[PBEsol] iron silicide (Fe2Si) (P6_3/mmc): volume per atom = 11 Å^3/atom
[PBEsol] barium strontium zirconium oxide (BaSrZr2O6) (Imm2), at 4 GPa (remark: doubtful): reciprocal of the direction-averaged inverse hole effective mass = 2.508 m_e
[PBEsol] magnesium cadmium sulfide (MgCdS2) (R-3m), +1.5% biaxial strain in the (0001) plane: calculated lowest direct band-gap energy E_dir = 1.350 eV
[r2SCAN] trigonal K2GeF6: volume per atom = 14 Å^3/atom [experiment: volume 14.13 Å³/atom (diffraction)]
[GFN1-xTB (tight binding)] SnSi5C6 (Cm), -1.2% biaxial strain in the (001) plane: electron effective mass = 0.66 m_e
[PBEsol] Li3Fe3TeO8 (R-3m), +1.6% uniaxial strain along [0001]: volume per atom = 10 Å^3/atom
[PBE] yttrium aluminum nitride (YAl4N5) (Immm): electron effective mass = 0.47 m_e
[PET-MAD-S 1.6+D3(BJ) (machine-learned potential)] Ge3SiO8 (C2): volume per atom = 14 Å^3/atom
[PBE] MgZnSSe (P3m1), on the lattice of CdZnSSe: average nearest-neighbor distance = 2.491 angstrom, mean Mg-site bond distance (CN = 4) = 2.554 angstrom
[PBEsol] gold gallium selenide (AuGaSe2) (P3m1): density of states within about 0.2 eV of the Fermi energy = 0.306 states/eV per atom
[PBE+D3(BJ)] Al4Te2SeS (P3m1): lowest optical phonon frequency at Γ (imaginary shown as negative) = 22.84 cm-1
[PBEsol] Mn-Co-Pd compound Mn5Co4Pd (P4/m): volume per atom = 12 Å^3/atom